DFT results

formula & space group & system & method & remark & calculated minimum direct band gap [eV] & measured \\
\hline
orthorhombic PtK$_2$SeS & Pmmm, #47 & -2.4% (001) biaxial strain & RPBE & - & 1.649 & - \\
trigonal stannic oxide & P3$_1$21, #152 & - & HSE & - & 3.431 & SnO2 (P42/mnm): band gap 3.6 eV (n-type) \\
zinc-blende AlAs & F-43m & - & GW (G0W0@LDA) & - & 2.549 & smallest direct gap 2.9 eV (zinc blende, photoresponse of surface barrier contact) \\
rhombohedral AlGa$_4$P$_2$As$_3$ & R3m, #160 & -2.25% (0001) biaxial strain & GGA-PBE & - & 1.095 & - \\
rhombohedral GaInO$_3$ & R32, #155 & -1.5% (0001) biaxial strain & GGA-PBE & - & 1.642 & unstrained GaInO3 (β-Ga2O3 type, C2/m): band gap 3.3 eV (approximate) \\
MoCrO$_6$ & - & two-dimensional (2D) nanosheet & r²SCAN & - & 1.563 & - \\
BaSrZr2O6 & Amm2 & +4.5% shear strain between [010] and [001] & r2SCAN+rVV10 & - & 4.267 & - \\
arsenic selenide & - & two-dimensional (2D) nanosheet & r²SCAN & doubtful: it relaxed to a cell whose proportions differ from the given one's by over 8% & 2.306 & - \\
monoclinic Zn$_3$CdS$_3$Se & Cm, #8 & biaxially strained by +1.6% in the (001) plane, cell otherwise fixed & r²SCAN & - & 1.976 & - \\
AlPb2TaO6 & Fm-3m & on the lattice of ScPb2TaO6 & GGA-PBEsol & - & 2.626 & - \\
tetragonal TaBiYKO$_6$ & P4mm, #99 & - & AM05 & - & 2.193 & - \\
tetragonal Li$_6$O$_2$ClI & P4/mmm, #123 & - & GGA-PBE & - & 4.314 & - \\